Simulation summary

PBEsol+DMFT at 600 K with a fixed double counting predicts that Co12Ni10PtB6 in Fm-3m (double counting: fixed, bands: pbesol, kelvin: 600) has a magnetic-ion share of the DMFT DOS at the gap edge where that share is smaller (0 if gapless or if a wide band sets the gap) of 0.00 %.
Measurements on RuB2 (Pmmn) find a band gap of 0 eV (a metal, no gap). r²SCAN gives RuB2 in Pmmn a calculated electronic band gap of 0.00 eV.
r²SCAN+rVV10 gives HgZn2O3 in C2/c a heat of formation of -1.21 eV per atom.
r²SCAN predicts that Ag3ScGeO5 in Cc has a calculated direct band gap of 1.47 eV.
r²SCAN+U gives Ni3HfO5 in Pc a maximum atomic magnetic moment μ_max of 1.67 μ_B, a net magnetization of 0.00 T and an energy of the lowest non-ferromagnetic order relative to the ferromagnetic state of -92 meV per magnetic atom.
r²SCAN gives NiPd3S in R-3c a net spin moment of 0.00 μ_B/atom.
r²SCAN predicts that Mo4NH2 in Pbam has a net spin moment of 0.00 μ_B/atom.
r²SCAN+rVV10 predicts that KTiTe2 in Cm has an atomic volume of 29.7 Å^3/atom.
r²SCAN+rVV10 predicts that BPF6 in P1 has a heat of formation of -2.76 eV per atom.
r²SCAN+rVV10 predicts that Cs3SrPtBi in Pmn21 has a rigidity modulus of 8.6 GPa and a Young modulus of 22.3 GPa.
r²SCAN predicts that the (112) SrNi5P3 surface in Cmcm (spin-unpolarized) has an E_surf of 1.41 J m-2.
r²SCAN with the coupling to phonons gives V3B4 in Immm a Sommerfeld constant γ from r2SCAN of 8.08 mJ/(mol K²).
HSE06 gives TeI2 in P42/mnm a calculated direct band gap of 1.54 eV.
As measured, FeO (Fm-3m) has an ordered moment of 4.03 μB (for Fe, for the composition Fe₀.₉₉O, at 8 K, by neutron diffraction, on a powder). r²SCAN+U predicts that FeO in C2/c has a maximum atomic magnetic moment μ_max of 3.39 μ_B, a net magnetization of 0.00 T and an energy of the lowest non-ferromagnetic order relative to the ferromagnetic state of -54 meV per magnetic atom.
r²SCAN predicts that orthorhombic InVO4 has a net spin moment of 0.00 μ_B/atom.
diffusion Monte Carlo on cohesion (with LDA's fixed nodes) gives MgBe8C3N2 in I-4m2 a DMC cohesive energy of 4.94 eV per atom.
r²SCAN gives Ca4SnO5 in P21/m a density ρ of 4.06 g/cm³, an E_hull (compound itself excluded from the hull) of 71 meV atom⁻¹ and an energy of cohesion of 5.40 eV per atom.
r²SCAN gives Ba2PbWO6 in Fm-3m a heat of formation of -2.51 eV per atom.
r²SCAN+U predicts that Fe20TiO32 in R32 has a bulk modulus B of 165 GPa.
r²SCAN+rVV10 gives Sb3Te5 in C2/m a heat of formation of -0.11 eV per atom.
r²SCAN gives YVCo3 in I-4m2 (remark: the magnetic order is undecided) a maximum atomic magnetic moment μ_max of 1.85 μ_B, a net magnetization of 0.35 T and an absolute value of the spin polarization at E_F of 17 %.
r²SCAN+rVV10 gives Sc4As2S3 in P-1 an atomic volume of 20.9 Å^3/atom.
r²SCAN predicts that YNi2Au3 in P6/mmm has a heat of formation of -0.30 eV per atom.
r²SCAN+rVV10 gives the (20-21) surface of AsF5 in P63/mmc an E_surf of 0.11 J m-2.